First-principles data

orthorhombic NbW2Si6 (Fmmm), +2% uniaxial strain along [001] | CHGNet 0.3.0 (machine-learned potential) | average volume per atom: 14 Å^3/atom
tetragonal Nb2CN (P4/mmm), +1.5% shear strain between [110] and [001] | DFT-PBEsol (remark: doubtful: the differences between the cells may be largely numerical noise or rounding) | electronic DOS in a window of about ±0.2 eV centered on the Fermi energy: 0.431 states/eV per atom
cubic V2MoRu (Fm-3m), at 3 GPa | MACE-MPA-0 (machine-learned potential) (remark: without LO-TO splitting) | ω_max(Γ): 258 cm-1
rhombohedral Ag3AsS3 (R3c), -3.6% biaxial strain in the (0001) plane, other dimensions held | TPSS | directionally averaged hole effective mass (harmonic mean): 0.466 m₀
Y6InGaN8 (C2/m), +1.6% uniaxial strain along [010], other dimensions held | DFT (LDA) | mean nearest-neighbour distance: 2.339 Å | minimum first-shell coordination distance d_min of In: 2.311 Å | maximum first-shell bond length around indium: 2.360 Å
monoclinic ordered Sn0.25Ge0.75Se (C2/m), -1% biaxial strain in the (001) plane | WC | average volume per atom: 23 Å^3/atom
AlPO4 (I-4), -1.2% uniaxial strain along [110] | MACE-MPA-0 (machine-learned potential) | strain energy per atom: 0.315 meV per atom | axial stress under uniaxial loading (tensile positive): -0.510 GPa
monoclinic SnPSe3 (P2_1/c) | DFT (LDA) | average volume per atom: 24 Å^3/atom; vs experiment: volume 25.23 Å³/atom (diffraction)
orthorhombic BaGe (Cmcm), +2% uniaxial strain along [100], other dimensions held | DFT-PBE | theoretical energy gap: 0.0 eV
monoclinic Ti4N4SO (Cm), +2.25% shear strain between [001] and [010] | DFT-PBEsol | strain energy per atom: 0.464 meV per atom | shear stress: 0.398 GPa
tetragonal Zr5CN4 (I4/m) | DFT-r2SCAN (remark: doubtful) | average volume per atom: 12 Å^3/atom
wurtz-stannite Li2CdSnS4, +2.4% biaxial strain in the (001) plane | DFT-PBEsol | directionally averaged hole effective mass (harmonic mean): 0.567 m₀ | strain energy per atom: 5.630 meV per atom | mean in-plane normal stress in the tension-positive convention: 1.628 GPa
smithsonite (ZnCO3) (R-3c), at 20 GPa | DFT-PBEsol | directionally averaged hole effective mass (harmonic mean): 1.570 m₀
NaInCl4 (R-3m), at 1.5 GPa | PBE+D3(BJ) (remark: doubtful) | directionally averaged hole effective mass (harmonic mean): 1.634 m₀
rhombohedral LaPb2TaO6 (R-3) | DFT-PBE | heat of formation: -2.3 eV per atom
rhombohedral SnPbTe2 (R-3m) | DFT-PBEsol | lowest zone-center optical phonon frequency (negative if imaginary): 38.88 cm-1